Simulation summary

ZrLi2N2 (P-3m1), biaxial ε_∥ = -0.8%, (0001) plane
functional: GGA-PBE
harmonic average of the effective mass of holes over crystal directions: 0.513 m_e

cubic CeO2, under 10 GPa pressure
functional: GGA-PBEsol
harmonic average of the effective mass of holes over crystal directions: 1.272 m_e

Mg2SrN2 (P-3m1), biaxial ε_∥ = -0.8%, (0001) plane
functional: GGA-PBE
remark: doubtful: the cell isn't fully relaxed
harmonic average of the effective mass of holes over crystal directions: 0.459 m_e
mean in-plane stress σ_∥ (positive = tensile): -1.646 GPa

Al2GaN3 (I4/mmm), -2.25% biaxial strain parallel to (100), zero out-of-plane strain
functional: GGA-PBEsol
remark: doubtful
harmonic average of the effective mass of holes over crystal directions: 0.698 m_e

K4ICl3 (Pm-3m)
functional: GGA-PBE
harmonic average of the effective mass of holes over crystal directions: 1.403 m_e
shear modulus (VRH average): 7.81 GPa
VRH Young's modulus: 19.76 GPa
highest Γ-point phonon frequency of the simulation cell: 163.0 cm-1
alloy formation enthalpy from the Fm-3m parent compounds KCl and KI: 41.98 meV per atom
Hill-averaged Poisson ratio: 0.264

TiSiC2 (P-4m2), biaxial ε_∥ = +1%, (110) plane
functional: rSCAN
harmonic average of the effective mass of holes over crystal directions: 1.203 m_e
strain energy: 1.376 meV per atom
mean in-plane stress σ_∥ (positive = tensile): 2.035 GPa

NaCl-type RbI, under 4 GPa pressure
functional: GLLB-SC
harmonic average of the effective mass of holes over crystal directions: 0.889 m_e

rocksalt LiI
functional: DFT-LDA
harmonic average of the effective mass of holes over crystal directions: 0.705 m_e

AlInMgO4 (R3m)
functional: PBE+D4+U
harmonic average of the effective mass of holes over crystal directions: 2.566 m_e

ZnO, biaxial ε_∥ = +0.8%, (0001) plane
functional: GGA-PBE
harmonic average of the effective mass of holes over crystal directions: 0.442 m_e
observed: unstrained ZnO (P63mc): hole mass 0.59 m_e (overall value)

ordered Al0.25In0.75N (P-43m)
functional: MS2
remark: doubtful
harmonic average of the effective mass of holes over crystal directions: 0.948 m_e

defect chalcopyrite In2CdSe4 (I-4)
functional: PBEsol+D3
harmonic average of the effective mass of holes over crystal directions: 0.234 m_e

Ca2MgWO6 (Fm-3m)
functional: TASK
remark: doubtful
harmonic average of the effective mass of holes over crystal directions: 1.094 m_e

cubic BAs (F-43m), biaxial ε_∥ = +1.5%, (001) plane
functional: DFT-LDA
harmonic average of the effective mass of holes over crystal directions: 0.230 m_e
strain energy: 5.845 meV per atom
mean in-plane stress σ_∥ (positive = tensile): 4.607 GPa

B1 SrSe, +0.75% [001] uniaxial strain
functional: GGA-PBE
harmonic average of the effective mass of holes over crystal directions: 0.423 m_e
strain energy: 0.495 meV per atom
uniaxial normal stress (compression negative): 0.658 GPa

alpha-rhombohedral B, -3% biaxial strain parallel to (0001), zero out-of-plane strain
functional: GGA-PBEsol
harmonic average of the effective mass of holes over crystal directions: 0.243 m_e
strain energy: 27.86 meV per atom
mean in-plane stress σ_∥ (positive = tensile): -20.57 GPa
observed: unstrained B (β-rhombohedral, R-3m): hole mass 1.8 m_e

Cs2SnBr5Cl (I4mm)
functional: GGA-PBEsol
remark: doubtful
harmonic average of the effective mass of holes over crystal directions: 1.086 m_e

O3-RhNaO2 (R-3m)
functional: GGA-PBEsol
remark: doubtful
harmonic average of the effective mass of holes over crystal directions: 4.713 m_e

ZnBeS2 (P3m1)
functional: GGA-PBEsol
harmonic average of the effective mass of holes over crystal directions: 0.548 m_e
shear modulus (VRH average): 44.53 GPa
VRH Young's modulus: 113.9 GPa
c11: 142.6 GPa
c12: 57.38 GPa

vacancy-ordered double perovskite SnCs2Cl6, biaxial ε_∥ = -0.5%, (001) plane
functional: GGA-PBEsol
remark: doubtful
harmonic average of the effective mass of holes over crystal directions: 1.635 m_e

KO3Br (R3m)
functional: GGA-PBEsol
harmonic average of the effective mass of holes over crystal directions: 1.349 m_e
shear modulus (VRH average): 14.60 GPa
VRH Young's modulus: 35.66 GPa
c11: 48.69 GPa
c12: 14.63 GPa

2H-NbLiS2 (P63/mmc), under 12 GPa pressure
functional: DFT-LDA
harmonic average of the effective mass of holes over crystal directions: 0.496 m_e

Ruddlesden-Popper SnBa2O4, +1.6% [001] uniaxial strain
functional: GGA-PBEsol
remark: doubtful
harmonic average of the effective mass of holes over crystal directions: 1.759 m_e

wurtzite ZnSe (P63mc), under 1 GPa pressure
functional: mBJ
harmonic average of the effective mass of holes over crystal directions: 0.445 m_e
observed: ZnSe (F-43m) at ambient pressure: hole mass 0.6 m_e (density-of-states)

antifluorite Na2Se (Fm-3m), under 1 GPa pressure
functional: DFT-LDA
remark: doubtful
harmonic average of the effective mass of holes over crystal directions: 0.694 m_e

rock-salt SrTe (Fm-3m), +1.2% biaxial strain in the (110) plane
functional: DFT-LDA
harmonic average of the effective mass of holes over crystal directions: 0.308 m_e
strain energy: 2.422 meV per atom
mean in-plane stress σ_∥ (positive = tensile): 0.899 GPa

ordered Ga0.5Al0.5P (P-4m2), biaxial ε_∥ = +3.6%, (110) plane
functional: GGA-PBE
harmonic average of the effective mass of holes over crystal directions: 0.257 m_e

InPS4 (I-4)
functional: r²SCAN
harmonic average of the effective mass of holes over crystal directions: 0.812 m_e

HfSiO4 (I41/amd)
functional: GGA-PBEsol
harmonic average of the effective mass of holes over crystal directions: 2.322 m_e
shear modulus (VRH average): 111.0 GPa
VRH Young's modulus: 287.7 GPa
c11: 441.3 GPa
c12: 73.41 GPa
observed: Young's modulus 297 GPa (powder, nanoindentation)

InBPSb (R3m)
functional: GGA-PBEsol
harmonic average of the effective mass of holes over crystal directions: 0.154 m_e
shear modulus (VRH average): 46.49 GPa
VRH Young's modulus: 116.1 GPa
c11: 141.9 GPa
c12: 40.95 GPa

ordered CdS0.5Te0.5 (P-4m2)
functional: r²SCAN+rVV10
harmonic average of the effective mass of holes over crystal directions: 0.240 m_e

cubic perovskite CsCdF3 (Pm-3m), -1% biaxial strain in the (001) plane
functional: DFT-LDA
remark: doubtful
harmonic average of the effective mass of holes over crystal directions: 0.994 m_e